Simulation summary

Calculations on OsAl (Pm-3m) with optB88-vdW yield an E_f of -0.38 eV/atom. Experiment gives it a formation enthalpy of -77 kJ/mol (powder, direct synthesis calorimetry).
Calculations on a neutral vacant Se site (site 3 of 6) in a sheet of ordered InSe₀.₇₅S₀.₂₅ (calculated in a cell of 32 atoms) with DFT-HSE06 (remark: doubtful) yield an ionization energy of 5.89 eV.
Calculations on a neutral vanadium-on-Au antisite in hexagonal V₄AuSiC₂ (P6̄m2, No. 187) (calculated in a cell of 32 atoms) with DFT-r2SCAN yield a mean outward relaxation of the nearest neighbours around the defect of -0.025 Å and a maximum displacement of a host atom from its unrelaxed position of 0.052 Å.
Calculations on monoclinic BaLaAgS₃ (P2₁/m, No. 11) with DFT-PBEsol yield a polycrystalline transverse sound velocity of 2.398 km/s and an elastic Debye temperature θD of 274.9 K.
With DFT-PBEsol, we obtain for monoclinic Sc₅SbSe₅ (C2/m, No. 12) (remark: without LO-TO splitting) a top zone-centre optical mode of 308 cm⁻¹.
Calculations on monoclinic KGaSe₂(001) (C2/c, No. 15) (5.4-Å-thick slab) with optB88-vdW (remark: doubtful: it includes the strain energy of another functional's geometry) yield a surface energy γ of 0.41 J m⁻².
Calculations on Cd substituting for Na in NaH3PNO3 (P63) (1 in 6) with DFT (LDA) yield a total spin moment per cell of 0.986 μ_B and a largest local spin magnetic moment μ_spin of 0.352 μ_B.
With PBEsol+DMFT, we obtain for a (0001)-oriented film of V₃Ru₂Fe₂ (film thickness ~12 Å, plane indexed on the ordered lattice, Ni replacing the outermost Fe atoms) a calculated band gap Eg of 0.00 eV.